First-principles data

Q: What does HSE06 give for the Sb_S defect in LiAgAl2S4 (lithium silver aluminum sulfide) (I-4, No. 82) (1 out of 16)?
A: The calculated largest energy gap near the Fermi level is 1.400 eV, the calculated highest occupied to lowest unoccupied eigenvalue gap is 0.957 eV, the total magnetic moment per cell is 1 μ_B and the maximum local spin moment is 0.299 μ_B.

Task: estimate the MS1 result for the Bi_Te defect (site 1 of 2) in Be4SeTe3 (P-4m2, No. 115) (1 out of 24).
Answer: calculated largest energy gap near the Fermi level 2.031 eV and calculated highest occupied to lowest unoccupied eigenvalue gap 0.000 eV

Q: What does HSE06 give for Pb substituting for Si in orthorhombic ZnSiN2 (Pna21) (1 in 8)?
A: The calculated largest energy gap near the Fermi level is 3.688 eV and the calculated highest occupied to lowest unoccupied eigenvalue gap is 3.688 eV.

Task: estimate the r2SCAN+D3(BJ) result for the V_Se⁰ defect (site 3 of 3) in HfSn2Se6 (hafnium tin selenide) (P-3m1, No. 164) (36-site supercell).
Answer: calculated largest energy gap near the Fermi level 0.365 eV and calculated highest occupied to lowest unoccupied eigenvalue gap 0.365 eV

Q: What does HSE06 give for W substituting for Sb (site 2 of 2) in GeSb2Te4 (R3m) (1 in 8)?
A: The calculated largest energy gap near the Fermi level is 0.332 eV, the calculated highest occupied to lowest unoccupied eigenvalue gap is 0.332 eV, the total magnetic moment per cell is 3 μ_B and the maximum local spin moment is 2.105 μ_B.

Q: What does HSE06 give for the Cd_Ga defect (site 3 of 3) in GaAlSb2 (gallium aluminum antimonide) (Pmm2, No. 25) (1 out of 6)?
A: The calculated largest energy gap near the Fermi level is 0.776 eV and the calculated highest occupied to lowest unoccupied eigenvalue gap is 0.000 eV.

Q: What does r2SCAN+D3(BJ) give for the In_Cd defect (site 1 of 2) in Cd2Zn2Se3Te (R3m, No. 160) (1 out of 8)?
A: The calculated largest energy gap near the Fermi level is 0.648 eV and the calculated highest occupied to lowest unoccupied eigenvalue gap is 0.000 eV.

Task: estimate the HSE06 result for YCd2SbO6 (R3).
Answer: calculated largest energy gap near the Fermi level 3.540 eV and calculated highest occupied to lowest unoccupied eigenvalue gap 3.540 eV

Q: What does HSE06 give for the P_O defect (site 3 of 4) in Be2La2O5 (beryllium lanthanum oxide) (C2/c, No. 15) (1 out of 20)?
A: The calculated largest energy gap near the Fermi level is 2.179 eV, the calculated highest occupied to lowest unoccupied eigenvalue gap is 1.733 eV, the total magnetic moment per cell is 1 μ_B and the maximum local spin moment is 0.356 μ_B.

Experimentally, GaS (3-layer polytype, R-3m) has a band gap of 2.55 eV (film, room-temperature photoluminescence).
Task: estimate the B3LYP result for GaS (gallium sulfide) (R-3m, No. 166).
Answer: calculated largest energy gap near the Fermi level 2.871 eV and calculated highest occupied to lowest unoccupied eigenvalue gap 2.871 eV

Q: What does HSE06 give for Mg3Cd5Te8 (magnesium cadmium telluride) (Pm, No. 6)?
A: The calculated largest energy gap near the Fermi level is 2.019 eV and the calculated highest occupied to lowest unoccupied eigenvalue gap is 2.019 eV.

Q: What does r2SCAN+D3(BJ) give for Zn4SeTe3 (P-43m, No. 215)?
A: The calculated largest energy gap near the Fermi level is 1.633 eV and the calculated highest occupied to lowest unoccupied eigenvalue gap is 1.633 eV.

In the lab, undoped InN (wurtzite, P63mc) shows a band gap of 0.69 eV (298 K).
Q: What does r2SCAN give for Mg substituting for In in rock-salt InN (Fm-3m) (6.25% Mg)?
A: The calculated largest energy gap near the Fermi level is 0.537 eV and the calculated highest occupied to lowest unoccupied eigenvalue gap is 0.000 eV.

Task: estimate the mBJ result for Sr2CuO2Cl (R-3m, No. 166).
Answer: calculated largest energy gap near the Fermi level 3.053 eV and calculated highest occupied to lowest unoccupied eigenvalue gap 3.053 eV

Q: What does PBEsol give for Ga substituting for Pb in Na2PbI4 (Cmmm) (1 in 4)?
A: The calculated largest energy gap near the Fermi level is 1.559 eV and the calculated highest occupied to lowest unoccupied eigenvalue gap is 0.015 eV.

Task: estimate the PBEsol result for the Ga_In defect in InSeS (P21/c, No. 14) (1 out of 8).
Answer: calculated largest energy gap near the Fermi level 1.191 eV and calculated highest occupied to lowest unoccupied eigenvalue gap 1.191 eV

Task: estimate the r2SCAN result for the Be_B defect in K2LiBO3 (C2, No. 5) (1 out of 4).
Answer: calculated largest energy gap near the Fermi level 3.727 eV and calculated highest occupied to lowest unoccupied eigenvalue gap 0.635 eV

Task: estimate the LDA result for Ba substituting for Ca in CaWO4 (I41/a) (12.5% Ba).
Answer: calculated largest energy gap near the Fermi level 4.197 eV and calculated highest occupied to lowest unoccupied eigenvalue gap 4.197 eV

Task: estimate the HISS result for Sn substituting for Pb (7-fold site) in Pb2STe (R3m) (1 in 14).
Answer: calculated largest energy gap near the Fermi level 1.466 eV and calculated highest occupied to lowest unoccupied eigenvalue gap 1.466 eV

Q: What does PBE0 give for the Co_Ti defect in MgAgAs-type TiPtGe (1 out of 8) (remark: doubtful: the moment doesn't fit the electron count, so bands are partly filled on this k-mesh)?
A: The calculated largest energy gap near the Fermi level is 1.238 eV, the calculated highest occupied to lowest unoccupied eigenvalue gap is 0.000 eV, the total magnetic moment per cell is 4.25 μ_B and the maximum local spin moment is 2.507 μ_B.

Task: estimate the r2SCAN result for the V_O⁰ defect (next to 2 Ca and 4 Sr) in Sr3CaO4 (strontium calcium oxide) (Pm-3m, No. 221) (32-site supercell).
Answer: calculated largest energy gap near the Fermi level 2.746 eV and calculated highest occupied to lowest unoccupied eigenvalue gap 0.576 eV

Q: What does HSE06 give for the V_O⁰ defect (site 4 of 4) in Ag3MnP2O8 (P-1, No. 2) (42-site supercell)?
A: The calculated largest energy gap near the Fermi level is 2.076 eV, the calculated highest occupied to lowest unoccupied eigenvalue gap is 2.076 eV, the total magnetic moment per cell is 12 μ_B and the maximum local spin moment is 3.549 μ_B.

Task: estimate the LDA result for Ba substituting for Ca (4-fold site) in Ca4PdN2 (Cmcm) (1 in 16).
Answer: calculated largest energy gap near the Fermi level 0.547 eV and calculated highest occupied to lowest unoccupied eigenvalue gap 0.547 eV

Q: What does CAM-B3LYP give for Br substituting for O (next to 2 Sc and 1 Ta) in wolframite-type ScTaO4 (P2/c) (1 in 16) (remark: doubtful)?
A: The calculated largest energy gap near the Fermi level is 4.747 eV.